First-principles data

According to PET-OMAD-S+D3(BJ) (machine-learned potential), As2 B3 Sb1 (space group P3m1) has a ΔEf of 0.15 eV atom⁻¹.
At the PBE+D3(BJ) level, ε-InSe (space group P-6m2) shows a ΔEf of -0.48 eV atom⁻¹. When InSe (phase not stated) is measured, the formation enthalpy is -28.2 kcal/mol (298 K, combustion calorimetry).
At the PBE level, TiMoN2 (space group P-3m1) shows a ΔEf of -0.99 eV atom⁻¹.
According to PBE+D4, a two-dimensional structure of In2 Se1 Te1 (space group R3m) (1L) has a ΔEf of -0.28 eV atom⁻¹.
At the PBE+D4 level, epsilon-tricopper antimonide (remark: doubtful: it includes the strain energy of another functional's geometry) shows a ΔEf of 0.07 eV atom⁻¹. In experiments on Cu3Sb (phase not stated), the formation enthalpy is -2.5 kcal/mol (298 K).
At the r2SCAN level, Co1 Fe1 Ti2 (space group P4/mmm) (remark: doubtful: it includes the strain energy of another functional's geometry) shows a ΔEf of -0.34 eV atom⁻¹.
According to PET-OMat-S (machine-learned potential), Al1 Cr1 Mo4 N6 (space group R3) has a ΔEf of -0.50 eV atom⁻¹.
At the PBEsol level, Al1 Rh3 (space group P6₃/mmc) shows a ΔEf of -0.46 eV atom⁻¹.
At the PBE+D3(BJ) level, Ge1 N4 Si2 (space group Fd3̄m) (remark: doubtful: it includes the strain energy of another functional's geometry) shows a ΔEf of -0.95 eV atom⁻¹.
At the PBEsol level, Al1 La1 Te3 (space group I4̄m2) shows a ΔEf of -0.82 eV atom⁻¹.
At the AM05 level, Al3 Si5 Ti4 (space group Cm) (remark: doubtful: it includes the strain energy of another functional's geometry) shows a ΔEf of -0.58 eV atom⁻¹.
At the LDA level, a two-dimensional structure of Mo1 S4 W1 (space group Cm) (1L) shows a ΔEf of -1.10 eV atom⁻¹.
At the PBEsol level, Ag1 Bi1 Cs1 I6 K1 (space group F4̄3m) shows a ΔEf of -0.99 eV atom⁻¹.
At the vdW-DF-C09 level, Ge2ZrTiO8 (space group P2/m) (remark: doubtful: it includes the strain energy of another functional's geometry) shows a ΔEf of -2.59 eV atom⁻¹.
At the PBEsol level, NaLiY2Se4 (space group C2/m) shows a ΔEf of -1.72 eV atom⁻¹.
According to revPBE+D3(BJ), beta-germanium nitride (space group P6₃/m) (remark: doubtful: it includes the strain energy of another functional's geometry) has a ΔEf of -0.03 eV atom⁻¹. Experimentally, Ge3N4 (phase not stated) has a formation enthalpy of -63 kJ/mol.
At the MACE-MPA-0 (machine-learned potential) level, Ag1 Au1 In2 O4 (space group P6̄m2) shows a ΔEf of -1.15 eV atom⁻¹.
At the PBE+D3(BJ) level, Mo1 Se1 Te1 (space group Pm) shows a ΔEf of -0.38 eV atom⁻¹.
According to MACE-MPA-0 (machine-learned potential), Ge2Sc3BiSe4Te4 (space group Pmm2) has a ΔEf of -0.79 eV atom⁻¹.
According to LDA, alpha-molybdenum ditelluride has a ΔEf of -0.29 eV atom⁻¹. Measurements on MoTe2 (P21/m) find a formation enthalpy of -84 kJ/mol (powder, 298.15 K, quoted from O'Hare and Hope).
At the PBE level, Cl1 I5 Rb2 Sn1 (space group I4mm) shows a ΔEf of -1.12 eV atom⁻¹.
According to PET-MAD-S 1.6 (machine-learned potential), potassium tetrafluorogallate (space group I4̄m2) has a ΔEf of -2.93 eV atom⁻¹.
According to PET-MAD-S 1.6+D3(BJ) (machine-learned potential), rock-salt lithium iodide has a ΔEf of -1.59 eV atom⁻¹. In experiments on LiI (Fm-3m), the formation enthalpy is -64.8 kcal/mol (single crystal, 298 K).
At the MACE-MPA-0 (machine-learned potential) level, Cd2 Se1 Te1 (space group P3m1) shows a ΔEf of -0.55 eV atom⁻¹.